Calculated properties

## AgCoF5 (C2/c)
r2SCAN results
net magnetic moment μ: 0.00 μB per atom

## LiTi₂Cl₆ (P1̄)
r2SCAN+U+rVV10 results
density: 2.65 g/cm³

## Co₂Zn₃ (P4₁32)
r2SCAN results
formation enthalpy: -0.07 eV/atom

## CoCl2 (Fm-3m)
r2SCAN+rVV10 results
formation enthalpy: -0.71 eV/atom
measured: CoCl2 (CdI2 type): formation enthalpy -78 kcal/mol

## Mn2Fe2O5F3 (Amm2)
r2SCAN+U results
remark: the magnetic order is undecided
net magnetic moment μ: 0.25 μB per atom

## GdWB₄ (Cmmm)
PBE results
volume per atom: 10.8 Å³/atom

## ScHf₂Hg₂ (I4/mmm)
r2SCAN results
shear elastic modulus: 44 GPa
modulus of elasticity: 116 GPa

## LiOH·H2O (C2/m)
HSE06 results
computed smallest valence-to-conduction band separation at the same k-point: 6.79 eV
density: 1.51 g/cm³
energy relative to the most stable decomposition products: -3 meV/atom
measured: density 1.51 g/cm³ (293 K)

## MgB₂O₄ (magnesium metaborate) (C2)
r2SCAN0 results
volume per atom: 7.7 Å³/atom

## CsCuFe₂S₄ (C2)
r2SCAN results
density: 3.45 g/cm³
cohesion energy: 3.92 eV/atom

## YPt₂Sn (P6₃/mmc)
r2SCAN results
compression modulus: 141 GPa

## MgMn₂Cl₆ (C2/m)
r2SCAN+rVV10 results
formation enthalpy: -1.85 eV/atom

## Li₄Sn (I4̄2d)
r2SCAN results
density: 2.61 g/cm³
energy relative to the most stable decomposition products: 33 meV/atom
cohesion energy: 2.28 eV/atom

## β-B2O3 (Cmc21)
HSE06 results
computed E_gap: 10.63 eV
measured: B2O3 (amorphous): optical gap 7.2 eV

## LiBaInAs2 (I-4m2)
r2SCAN results
volume per atom: 25.3 Å³/atom

## Na₅Au(CO₃)₃ (P1̄)
DD-r2SCANH with spin-orbit coupling results
difference between the lowest direct and fundamental band gaps (E_dir − E_g) in DD-r2SCANH: 0.00 eV

## Ta₃NbIrPt₃ (Pmm2), spin polarisation off
PBE results
volume per atom: 16.4 Å³/atom

## AgMo3Te3 (P63/m)
r2SCAN results
formation enthalpy: -0.19 eV/atom

## PbThF₆ (Pmc2₁)
r2SCAN+rVV10 results
density: 8.41 g/cm³
cohesion energy: 5.64 eV/atom

## TmMg₅Tl₃ (Amm2)
r2SCAN results
formation enthalpy: -0.15 eV/atom

## As₂O₃ (diarsenic trioxide) (Fdd2)
HSE06 results
computed E_gap: 4.78 eV
measured: As2O3 (phase not stated): band gap 4.0 eV

## CrVI₂Br₂ (C2/c)
r2SCAN+U+rVV10 results
density: 4.81 g/cm³
energy relative to the most stable decomposition products: 93 meV/atom

## Li₄CuZnO₄ (Pmm2)
r2SCAN results
computed smallest valence-to-conduction band separation at the same k-point: 1.58 eV

## LiTlPo (P6₃mc)
r2SCAN+rVV10 results
compression modulus: 27 GPa

## Rb₂Te (dirubidium telluride) (I4/mmm)
PBE results
net magnetic moment μ: 0.00 μB per atom

## ZrNi₂Se (P6₃/mmc)
PBE results
computed E_gap: 0.00 eV

## Li₂TiO₃ (lithium metatitanate) (Cmc2₁)
HSE06 results
volume per atom: 11.1 Å³/atom
measured: Li2TiO3 (C2/c): volume 8.86 Å³/atom (diffraction)

## AgPb₂YSe₄ (C2/m)
r2SCAN+rVV10 results
density: 7.26 g/cm³
cohesion energy: 4.08 eV/atom

## Ni₃Pt₂Sn₄ (P3m1)
r2SCAN results
net magnetic moment μ: 0.00 μB per atom

## Li₂Th₃Sb₂O₄ (R3̄m)
r2SCAN results
net magnetic moment μ: 0.00 μB per atom

## Mn2FeCl6 (Pnnm)
HSE06 results
computed smallest valence-to-conduction band separation at the same k-point: 3.91 eV
density: 3.14 g/cm³

## Li₃CrF₆ (P3̄1c)
constrained RPA (on PBEsol's bands without spin) results
cRPA Hubbard U for the frontier d bands: 6.8 eV
constrained-RPA Hund's rule coupling in the frontier d manifold: 0.52 eV
U/W (cRPA, frontier d bands): 63.34
ion-to-ion electron-transfer cost over the orbitals' spread due to hopping: 77.74